When InPd3Ca2 (#166) is calculated with HSEsol (remark: without LO-TO splitting), the highest zone-center phonon is 245 cm⁻¹.

When AgBC4P2N2 (#35) is calculated with HSE06 hybrid DFT, the calculated band gap is 4.36 eV.

We ran PET-OMAD-S (machine-learned potential) on ordered Ge0.1Si0.9 (#44) and found that its bulk modulus is 86 GPa.

We ran DFT-LDA on BiYK2S4 (#10) and found that its volume is 25.1 Å³ per atom.

We ran MS1 on L12 CuAu3 (strained +2.4% in shear between [110] and [001]) (remark: doubtful: the k-mesh, or the interpolation on it, may be too coarse) and found that its density of states within about 0.2 eV of the Fermi level is 0.288 states/eV per atom and its mean Fermi velocity is 8.377 10⁵ m/s.

When ordered Hf0.75Ti0.25O2 (#12) ((001) plane strained biaxially by -0.8%) is calculated with r2SCAN+D3(BJ), the lowest optical phonon at the zone centre (negative if imaginary) is 73.95 cm⁻¹, the mean electronic relative permittivity is 4.948 and the long-wavelength refractive index (mean over directions) is 2.224.

In experiments on unstrained ZnSnO3 (R-3), the band gap is 3.7 eV (powder, optical absorption). We ran DD-r2SCANH on ilmenite-type ZnSnO3 (R-3) (-1.5% biaxial strain in the (0001) plane) and found that its calculated smallest direct gap is 4.599 eV.

We ran DFT (PBEsol) on niobium monosulfide (#187) and found that its lowest optical phonon at the zone centre (negative if imaginary) is 363.5 cm⁻¹.

We ran HSE06 hybrid DFT on AlSc2La2N5 (#160) and found that its calculated band gap is 0.65 eV.

When ordered Cu2HgSi0.5Ge0.5S4 (#6) (-0.5% axial strain in the [100] direction) is calculated with CHGNet 0.3.0 (machine-learned potential) (remark: without LO-TO splitting), the highest zone-center phonon is 359 cm⁻¹.

We ran HSE06 hybrid DFT on AlCu4Ti (#65) (remark: doubtful: it includes the strain energy of another functional's geometry) and found that its formation energy is -0.19 eV per atom.

When SnCs2Cl5I (#107) is calculated with HSE06 hybrid DFT, the formation energy is -1.54 eV per atom.